PBE predicts that ScAl$_2$N$_3$ in Cm (-1.2% uniaxial strain along [100]) has a volume of 11.8 Å³/atom.
GFN1-xTB (tight binding) gives ordered Si$_{0.5}$Ge$_{0.5}$ in P3m1 a volume of 23.2 Å³/atom.
MACE-MPA-0 (machine-learned potential) gives alpha-Ti$_3$Au in Pm$\bar{3}$m a volume of 16.8 Å³/atom. Experimentally, it has a volume of 17.83 Å³/atom (diffraction).
GFN1-xTB (tight binding) gives ordered Ga$_{0.5}$Al$_{0.5}$P$_{0.5}$As$_{0.5}$ in P3m1 a volume of 22.4 Å³/atom.